Simulation summary

According to PET-OMat-S (machine-learned potential), Ga₂ZnAuBa (I4̄m2) has a volume of 23 Å³ per atom.

According to HSE06, ordered CsI₁.₅Br₀.₅ (Cm) has a volume of 57 Å³ per atom.

According to PET-OMat-S (machine-learned potential), Ag₈Y (I4/mmm) has a volume of 19 Å³ per atom.

At the r2SCAN level, In₈Ga₂As₃PSb₆ (Pm) shows a volume of 31 Å³ per atom.

When Fe2AgS3 (Cmce) is measured, the volume is 20.36 Å³/atom (diffraction). According to PBEsol, Fe2AgS3 (P21/c) (remark: doubtful) has a volume of 17 Å³ per atom.

According to r2SCAN, GeSc2Te4 (I-4m2) has a volume of 29 Å³ per atom.

At the PET-OMat-S (machine-learned potential) level, SnCu₂Sc₂ (Cmmm) shows a volume of 18 Å³ per atom.

According to PET-MAD-S 1.6 (machine-learned potential), La₂Mg₃Ba (P4/mmm) has a volume of 35 Å³ per atom.

As measured, VO2 (P21/c) has a volume of 9.84 Å³/atom (diffraction). At the MACE-MPA-0 (machine-learned potential) level, VO₂ (P1̄) shows a volume of 12 Å³ per atom.

Measurements on TlO4Cl (Pnma) find a volume of 17.02 Å³/atom (diffraction). According to MACE-MPA-0 (machine-learned potential), orthorhombic TlO₄Cl has a volume of 18 Å³ per atom.

At the SevenNet-0 (machine-learned potential) level, ZrHfSiGeO₈ (I4̄m2) shows a volume of 12 Å³ per atom.

According to PET-OMat-S+D3(BJ) (machine-learned potential), SnZrS₂Se₂ (Pmn2₁) has a volume of 24 Å³ per atom.

At the PET-OMat-S (machine-learned potential) level, GaAl₂Ni₉ (P4/mmm) shows a volume of 11 Å³ per atom.

Experiment gives InAs (F-43m) a volume of 27.79 Å³/atom (diffraction). According to r2SCAN, wurtzite InAs (P6₃mc) has a volume of 28 Å³ per atom.

At the SevenNet-l3i5 (machine-learned potential) level, CoCuSn4 (R-3m) shows a volume of 21 Å³ per atom.

At the PET-OMat-S (machine-learned potential) level, Nb₂Zr₃N₅ (C2/m) shows a volume of 12 Å³ per atom.

At the PBEsol level, HgMgTeSe (Pm) shows a volume of 31 Å³ per atom.

According to r2SCAN, Fe5Sn (P-3m1) has a volume of 13 Å³ per atom.

According to r2SCAN, TlAsP₂Se₆ (P2₁) has a volume of 28 Å³ per atom.

According to PBEsol, BaSrPd2P2 (P-3m1) has a volume of 22 Å³ per atom.

At the r2SCAN level, Ni₄Zr₃HfGe₄ (Pm) shows a volume of 15 Å³ per atom.

According to r2SCAN, SrAg4 (I4/mmm) has a volume of 23 Å³ per atom.

In experiments on VO (Fm-3m), the volume is 8.74 Å³/atom (diffraction). At the r2SCAN level, VO (P4/nmm) shows a volume of 9 Å³ per atom.

Measurements on TiBaO3 (P4mm) find a volume of 12.81 Å³/atom (298 K, diffraction). At the HSE06 level, tetragonal perovskite TiBaO₃ shows a volume of 13 Å³ per atom.

At the r2SCAN level, GaFe₄V₃ (Pmmm) (remark: doubtful) shows a volume of 13 Å³ per atom.

At the MACE-MPA-0 (machine-learned potential) level, NbAlCa₂O₆ (P2₁/c) shows a volume of 11 Å³ per atom.

According to EAM (force field), Cu₂Pd₇ (C2/m) has a volume of 14 Å³ per atom.

At the MACE-MPA-0 (machine-learned potential) level, Ga₆Au₃Sr₂ (P6̄2m) shows a volume of 22 Å³ per atom.

Experimentally, Na3PS4 (P-421c) has a volume of 21.44 Å³/atom (300 K, diffraction). At the AM05 level, Na₃PS₄ (Pmn2₁) shows a volume of 26 Å³ per atom.

As measured, CsH (Fm-3m) has a volume of 32.40 Å³/atom (diffraction). At the r2SCAN level, CsCl-type CsH (Pm3̄m) shows a volume of 28 Å³ per atom.

At the r2SCAN level, YNiAu (P21/c) shows a volume of 19 Å³ per atom.

At the HSE06 level, Cs4AsP5 (Cm) shows a volume of 37 Å³ per atom.